Computed values

formula & space group & system & theory & remark & theoretical VBM–CBM gap [eV] & experiment \\
\hline
Ba2GeO4 & I4/mmm & - & r2SCAN meta-GGA & doubtful & 3.07 & - \\
platinum monosulfide (PtS) & P4$_{2}$/mmc & -2.25% strain applied along the [001] axis & HSE06 hybrid DFT & - & 1.79 & unstrained PtS (P42/mmc): band gap = 0.64 eV (thermal gap) \\
zincblende boron phosphide & - & +3% biaxial strain parallel to (001) & GW (G0W0 from PBE) & - & 1.35 & unstrained BP (F-43m): band gap = 2.0 eV (300 K) \\
AgIn & P-6m2 & - & PBE+D3 & - & 0.00 & - \\
BN & Fmm2 & - & GW (G0W0 from PBEsol) & - & 4.96 & BN (hexagonal, P63/mmc): band gap = 6.4 eV (approximate) \\
zinc-blende ZnSe & F-43m & - & GW (G0W0 from PBE) & - & 2.39 & band gap = 2.8 eV (bulk) \\
rock-salt NaBr & Fm-3m & - & GW (G0W0 from PBE) & - & 6.58 & band gap = 7.1 eV \\
lithium fluoride (LiF) & Fm-3m & +1.5% strain applied along the [001] axis & GW (G0W0 from PBE) & - & 13.42 & unstrained LiF (Fm-3m): band gap = 14.0 eV (approximate value) \\
aluminum antimonide (AlSb) & F-43m & under an applied pressure of 4 GPa & HSE06 hybrid DFT & - & 1.59 & AlSb (sphalerite, F-43m) at ambient pressure: band gap = 1.6 eV (298 K) \\
sodium hexafluoroantimonate(V) (NaSbF$_{6}$) & Fm-3m & - & HSE06@PBE & - & 7.71 & - \\
cadmium telluride (CdTe) & Cmc2$_{1}$ & - & DFT (PBEsol) & - & 0.68 & CdTe (cubic, F-43m): band gap = 1.45 eV \\
GaBAs2 & P-4m2 & +2% biaxial strain in the (001) plane, other dimensions held & PBEsol0 & - & 1.75 & - \\
wurtzite zinc(II) oxide & - & - & PBE0@PBE & - & 3.29 & band gap = 3.2 eV (300 K) \\
α-beryllia & - & - & HSE06@PBE & - & 9.60 & band gap = 10.6 eV (wurtzite) \\
HfTaC$_{2}$ & P-3m1 & - & r2SCAN meta-GGA & - & 0.00 & - \\
zincblende mercuric telluride & - & - & r2SCAN meta-GGA & - & 0.00 & band gap = 0.0 eV (zincblende, 298 K, zero-gap, direct) \\
CaMg$_{2}$Bi$_{2}$ & P-3m1 & under an applied pressure of 2 GPa & GLLB-SC & - & 1.47 & - \\
Al4PAsSb2 & I-42m & - & DFT-LDA & - & 0.59 & - \\
GaBPSb & P3m1 & - & HSE06@PBE & - & 1.25 & - \\
CdZnS2 & P-4m2 & at 2 GPa & r2SCAN meta-GGA & - & 1.97 & - \\
TlScSe$_{2}$ & I4/mcm & - & vdW-DF2 & - & 1.32 & - \\
defect chalcopyrite HgAl$_{2}$S$_{4}$ & - & - & HSE06@PBE & - & 3.29 & - \\
RbO & P6$_{3}$/mmc & - & PBE0@PBE & - & 4.85 & - \\
B2NP & P-4m2 & +1% uniaxial strain along [001] & HSE06@PBE & - & 1.41 & - \\
vacancy-ordered double perovskite cesium hexachlorotellurate & Fm-3m & - & r²SCAN+rVV10 & - & 2.77 & optical gap = 3.15 eV (powder, 300 K, UV-vis absorption) \\
YBi$_{2}$O$_{4}$I & P4/mmm & - & DFT (PBEsol) & - & 1.40 & - \\
oldhamite (calcium sulphide) & - & under an applied pressure of 2 GPa & HSE06 hybrid DFT & - & 3.46 & CaS (Fm-3m) at ambient pressure: band gap = 4.4 eV \\
zinc-blende GaAs & F-43m & -3% biaxial strain in the (001) plane & PBE+D4 & - & 0.58 & unstrained GaAs (zincblende, F-43m): band gap = 1.42 eV (297 K, earlier measurement quoted from literature) \\
VTaO4 & I-4m2 & - & DFT (PBE) & - & 0.00 & - \\
NiPtCu$_{2}$ & I4/mmm & - & DFT (PBEsol) & - & 0.00 & - \\
B2 cobalt aluminide & Pm-3m & under an applied pressure of 10 GPa & PW91 & - & 0.00 & CoAl (Pm-3m) at ambient pressure: band gap = 0 eV (metallic, no gap) \\
calcium digermanide (CaGe$_{2}$) & R-3m & in the CaSi$_{2}$ lattice & AM05 & - & 0.00 & - \\